orthorhombic TaNb11 (space group Cmmm), at a pressure of 6 GPa by DFT (PBEsol) -> volume per atom 17.0 A^3/atom
AgTe2O5 (space group C2/c), +1.6% biaxial strain in the (001) plane by EV93 -> density of states within about 0.4 eV of the Fermi energy 0.258 states/eV per atom
trigonal V2MnBaK2O8 (space group P-3m1), (11-20)-plane biaxial strain: -1% by HSE12 -> maximum site-projected spin moment 4.566 μ_B
Pb2MgSbBi (space group Cmc21), on the lattice of Ca2MgSbBi by DFT (PBEsol) -> mean distance to the closest neighbouring atom 3.023 angstrom, mean first-shell distance ⟨R⟩ for the Pb site 3.537 angstrom
vacancy-ordered double perovskite cesium hexachlorostannate(IV) by r2SCAN meta-GGA -> formation energy -1.78 eV atom⁻¹
orthorhombic BiSc5Se4 (space group Immm) by PET-OMat-S (machine-learned potential) -> formation energy -1.36 eV atom⁻¹
hexagonal FeSe (ferrous selenide) (space group P63/mmc) by TM (remark: not the ground state) -> volume per atom 15.7 A^3/atom; vs measured: volume 17.06 Å³/atom (diffraction)
TiSnTeS3, sheet by TASK (remark: doubtful) -> E_vac − EF 5.65 eV